Simulation summary

LDA run on Sn3GeSi6 (space group Cm, no. 8), bismuth-for-silicon substitution (site 3 of 6), 1 out of 18 (remark: doubtful) finished: net spin moment of the cell = 0.145 μB, largest spin moment on one atom = 0.035 μB
HSE06 run on LaTi2FeO6 (space group R3, no. 146), neutral antisite iron on the lanthanum sublattice, 40-site supercell (remark: doubtful) finished: net spin moment of the cell = 17 μB, largest spin moment on one atom = 3.729 μB
r2SCAN+D3(BJ)-ATM run on CaSc2In3 (space group P4/mmm) finished: density of states within about 0.2 eV of the Fermi level = 0.682 states/eV per atom
SevenNet-l3i5 (machine-learned potential) run on LiMnPt2Sn2 (space group P-4m2, no. 115) finished: bulk modulus = 86 GPa
AM05 run on Ta3InB2 (space group P63/mmc, no. 194), neutral tantalum vacancy defect (6-fold site), 36-atom host supercell, chemical potentials taken from the elemental phases (remark: doubtful: it includes the strain energy of another functional's geometry) finished: defect formation energy = 8.3 eV
GGA-PBEsol run on YHOS (space group P21/m, no. 11), (010)-oriented surface, film thickness 5.8 Å finished: ionization energy = 4.9 eV
HSE06 run on AuZn2Ga (space group P4/mmm, no. 123) finished: density of states within about 0.2 eV of the Fermi level = 0.218 states/eV per atom, mean Fermi velocity = 11.94 10⁵ m/s
HSE06 run on WMo2CrN4 (space group P-6m2), O substituting for N (next to 3 Mo and 3 W), 1 in 16 (remark: doubtful: the cells may differ in a second way, such as a distortion that only some of them made, so their differences needn't come from the stated change) finished: substitution energy = -0.4 eV
GGA-PBEsol run on Sb4Te3 (space group R-3m, no. 166), (11-20)-oriented surface, film thickness 8.6 Å finished: surface energy = 0.4 J/m2
r²SCAN run on Mo3Ni (space group Pm-3n, no. 223), cobalt-for-nickel substitution, 1 out of 8 finished: density of states within about 0.4 eV of the Fermi level = 1.091 states/eV per atom
r2SCAN+D3(BJ) run on CuSO3 (space group C2/m) finished: largest spin moment on one atom = 0.613 μB
r²SCAN run on CaZn4Si3 (space group P4/mmm, no. 123), neutral calcium self-interstitial, 32-site supercell finished: density of states within about 0.4 eV of the Fermi level = 0.197 states/eV per atom
GGA-PBEsol run on MgZrRhIn (space group F-43m), (110) surface, 9.3 Å film finished: calculated band gap = 0.0 eV
r²SCAN run on HfNb5C4 (space group P-1) finished: lattice constant a = 3.157 Å, lattice constant b = 6.336 Å, lattice constant c = 7.074 Å
PBEsol+SOC run on rock salt uranium(III) nitride finished: density of states within about 0.4 eV of the Fermi level = 2.046 states/eV per atom, largest spin moment on one atom = 0.902 μB, largest orbital moment on one atom, in size = 0.882 μB; vs expt.: ordered moment 0.75 μB (rocksalt, for U, neutron diffraction)
optB86b-vdW run on hcp Ca (space group P63/mmc), (0001) surface, 9.6 Å film finished: work function = 3.1 eV; vs expt.: Ca (Fm-3m): work function 2.96 eV (photoelectric effect)
HSE12+SOC run on HfZrMoZn (space group P4mm, no. 99), (110)-oriented surface, film thickness 4.8 Å finished: work function = 4.2 eV
r2SCAN-L run on In7N6As (space group P1, no. 1) finished: density of states within about 0.4 eV of the Fermi level = 0.057 states/eV per atom
r2SCAN+rVV10 run on altaite (lead monotelluride), (110)-oriented surface, film thickness 11.4 Å finished: ionization energy = 4.7 eV; vs expt.: PbTe (Fm-3m): ionisation energy 5 eV (photoemission threshold)
r²SCAN run on Co3PtNi2, (001) film, about 10 Å thick, with Fe for the outermost Co finished: work function = 4.6 eV
DD-PBE0 run on yttrium monoaluminate (space group Pnma, no. 62), palladium-for-aluminum substitution, 12.5% Pd-doped finished: calculated gap between filled and empty levels = 3.352 eV, net spin moment of the cell = 1 μB, largest spin moment on one atom = 0.619 μB
GGA-PBEsol run on TiSn2 (space group Fddd, no. 70), (010)-oriented surface, film thickness 9.7 Å finished: calculated band gap = 0.0 eV
r²SCAN run on NbIrCuAl (space group F-43m, no. 216), (110)-oriented surface, film thickness 8.7 Å finished: mean distance to the nearest neighbour = 2.570 Å, distance between the film's outermost nuclei = 6.587 Å, shortest distance between two atoms = 2.502 Å
HSE06 run on Ga2PSb (space group Cm), (010) surface, 10.2 Å film finished: calculated band gap = 1.3 eV
r²SCAN run on Zr4O (space group R-3, no. 148) finished: lattice constant a = 5.653 Å, lattice constant c = 31.11 Å
MS-B86bl run on ScNiSi (space group Imma) finished: density of states within about 0.4 eV of the Fermi level = 0.626 states/eV per atom
r2SCAN-L run on Pt2AuAg3 (space group P-3m1, no. 164) finished: density of states within about 0.4 eV of the Fermi level = 0.381 states/eV per atom
r²SCAN run on TiW2Mn (space group F-43m, no. 216), iron-for-manganese substitution, 1 out of 8 finished: density of states within about 0.4 eV of the Fermi level = 0.634 states/eV per atom
PET-OMat-S (machine-learned potential) run on SrZnIn2Sn (space group I4mm, no. 107) finished: volume = 28 Å³/atom
HSE06 run on In4AsSb3 (space group P-1), neutral Sb-on-As antisite, 32-atom cell, from the pure elements (remark: doubtful: it includes the strain energy of another functional's geometry) finished: defect formation energy = 0.2 eV
HISS run on Ga7P4Sb3 (space group Cm, no. 8) finished: calculated widest gap near the Fermi level = 0.332 eV, calculated gap between filled and empty levels = 0.332 eV
WC run on La2NiAgZn (space group P21/m, no. 11), (001)-oriented surface, film thickness 20.7 Å (remark: doubtful: it includes the strain energy of another functional's geometry) finished: surface energy = 1.0 J/m2